Computed values

Formula, Symmetry, System, measured, Method, Remark, Theoretical E_gap [eV]
strontium metavanadate, "Pmn21, orthorhombic", -, -, hybrid DFT (HSE06), -, 4.55
NaSrCu2F7, "C2/c, monoclinic", -, -, hybrid DFT (HSE06), -, 4.45
Pm4Lu2O9, "C2/m, monoclinic", -, -, hybrid DFT (HSE06), 4f levels left out, 5.08
Na2Tl10O5Cl2, P2/m, -, -, hybrid DFT (HSE06), -, 0.87
LiCu3TiS4, "Fmm2, orthorhombic", -, "LiCu3TiS4 (P-43m): band gap 2.23 eV (powder, diffuse reflectance)", r2SCAN+rVV10, -, 1.63
LuSeF, "P4/nmm, tetragonal", -, -, DD-r2SCANH with spin-orbit coupling, -, 2.23
Hf3Pt4Sb4, "I-42m, tetragonal", -, -, DFT (r2SCAN), -, 1.08
RbK3SnO3, "P1, triclinic", -, -, DFT (r2SCAN), -, 1.98
Al2Si3O8F2, "P1, triclinic", start: r²SCAN, -, GW (G0W0@r2SCAN), -, 9.58
KTaTe3, "P63/mmc, hexagonal", -, -, hybrid DFT (HSE06), -, 0.00
Li3SCl, "P63mc, hexagonal", start: r²SCAN, -, GW (G0W0@r2SCAN), -, 6.35
LaPt, "Cmcm, orthorhombic", -, "band gap 0 eV (a metal, no gap)", DFT (PBE), -, 0.00
dicalcium aluminate, "Pbam, orthorhombic", -, -, hybrid DFT (HSE06), -, 4.62
NaLaS2, Cmmm, -, -, hybrid DFT (HSE06), -, 2.63
Cs2RbScAs2O6, "P-3m1, trigonal", -, -, hybrid DFT (HSE06), -, 4.28
barium platinate, "Pnma, orthorhombic", -, -, DFT (r2SCAN), -, 2.35
KAgPdBr6, "R3, rhombohedral", -, -, an optimally tuned hybrid with spin-orbit coupling, -, 1.85
ZnGe3As2, "I-4m2, tetragonal", -, -, hybrid DFT (HSE06), -, 0.00
CoNi5In2, "Amm2, orthorhombic", -, -, DFT (r2SCAN), -, 0.00
LiPbBiCl6, P-6, -, -, DD-RSH-CAM with spin-orbit coupling, -, 3.18
NiMnI2, "R3m, rhombohedral", -, -, r2SCAN+rVV10, -, 0.34
NiC3Bi, "R-3m, rhombohedral", -, -, r2SCAN+rVV10, -, 0.00
potassium dicyanamide, "C2, monoclinic", -, -, DD-r2SCANH, -, 7.98
AgBiSnSe3, C2/m, -, -, hybrid DFT (HSE06), -, 0.34